- TaNb2VO10 [Amm2]: PET-OMat-S (machine-learned potential) (remark: without LO-TO splitting) highest optical phonon frequency at Γ 957 1/cm
- Sc2LuAlO6 [No. 187]: MACE-MPA-0+D3(BJ) (machine-learned potential) (remark: without LO-TO splitting) highest optical phonon frequency at Γ 782 1/cm
- KTlBr2 [No. 164]: LDA (remark: without LO-TO splitting) highest optical phonon frequency at Γ 139 1/cm
- rock-salt LiH: GGA-PBEsol (remark: without LO-TO splitting) highest optical phonon frequency at Γ 622 1/cm [measured: highest zone-centre phonon = 590.4 cm⁻¹ (zone-centre TO phonon)]
- WC-type NbN, sheared by +3.6% between the [1-100] and [11-20] axes: PET-OMat-S (machine-learned potential) (remark: without LO-TO splitting) highest optical phonon frequency at Γ 540 1/cm
- rock-salt PbTe [Fm-3m], at 1.5 GPa: GGA-PBEsol (remark: without LO-TO splitting) highest optical phonon frequency at Γ 57 1/cm [measured: PbTe (rock salt, Fm-3m) at ambient pressure: highest zone-centre phonon = 18 cm⁻¹ (5 K, optical spectroscopy)]
- PtS2 [No. 164]: PET-MAD-S 1.6+D3(BJ) (machine-learned potential) (remark: doubtful: it relaxed to a cell whose proportions differ from the given one's by over 8%; without LO-TO splitting) highest optical phonon frequency at Γ 352 1/cm [measured: PtS2 (P-3m1): highest zone-centre phonon = 343 cm⁻¹ (film, Raman)]
- BN [F-43m], at 4.5 GPa: GGA-PBEsol (remark: without LO-TO splitting) highest optical phonon frequency at Γ 1062 1/cm [measured: BN (zinc blende, F-43m) at ambient pressure: highest zone-centre phonon = 1055 cm⁻¹ (UV Raman)]
- hexagonal Li3P [P63/mmc], +1% biaxial strain in the (0001) plane: PBE+D3 (remark: without LO-TO splitting) highest optical phonon frequency at Γ 507 1/cm
- Al4PSbAs2 [I-4], +1.6% biaxial strain in the (001) plane: GGA-PBEsol (remark: without LO-TO splitting) highest optical phonon frequency at Γ 381 1/cm
- ordered In0.5Ga0.5Se [No. 186]: r2SCAN+rVV10 (remark: without LO-TO splitting) highest optical phonon frequency at Γ 270 1/cm
- TlInSe3 [R3m]: LDA (remark: without LO-TO splitting) highest optical phonon frequency at Γ 173 1/cm
- Si2CO6 [No. 5]: MACE-MPA-0 (machine-learned potential) (remark: without LO-TO splitting) highest optical phonon frequency at Γ 1142 1/cm
- GaN, (0001) in-plane biaxial strain of +0.75%: r2SCAN+D3(BJ)-ATM (remark: without LO-TO splitting) highest optical phonon frequency at Γ 696 1/cm [measured: unstrained GaN (P63mc): highest zone-centre phonon = 692 cm⁻¹ (300 K, inelastic x-ray scattering)]
- YbSi [No. 63], under uniaxial strain of +1.6% in the [100] direction, other dimensions fixed: MACE-MPA-0 (machine-learned potential) (remark: without LO-TO splitting) highest optical phonon frequency at Γ 357 1/cm
- Sn3HfZr2O9 [No. 65]: SevenNet-l3i5 (machine-learned potential) (remark: without LO-TO splitting) highest optical phonon frequency at Γ 767 1/cm
- TaNbTe8 [P422]: PET-OMat-S (machine-learned potential) (remark: without LO-TO splitting) highest optical phonon frequency at Γ 212 1/cm
- TaWMoN3 [No. 156]: PET-MAD-S 1.6 (machine-learned potential) (remark: without LO-TO splitting) highest optical phonon frequency at Γ 543 1/cm
- HfSSe [No. 12], 4.5 GPa: rev-vdW-DF2 (remark: without LO-TO splitting) highest optical phonon frequency at Γ 320 1/cm
- Cs3HoBr6 [No. 225]: SevenNet-l3i5 (machine-learned potential) (remark: without LO-TO splitting) highest optical phonon frequency at Γ 167 1/cm
- CdI2-type SnSe2, [1-100] axis strained uniaxially by -1.5%: SevenNet-0+D3(BJ) (machine-learned potential) (remark: without LO-TO splitting) highest optical phonon frequency at Γ 198 1/cm
- GeSc2Te4 [No. 119]: PET-MAD-S 1.6 (machine-learned potential) (remark: without LO-TO splitting) highest optical phonon frequency at Γ 219 1/cm
- FePd [No. 221]: GGA-PBEsol (remark: not the ground state; without LO-TO splitting) highest optical phonon frequency at Γ 183 1/cm
- ScSi2TaO8 [I-4m2], +1.5% biaxial strain in the (110) plane, other dimensions held: GGA-PBEsol (remark: without LO-TO splitting) highest optical phonon frequency at Γ 989 1/cm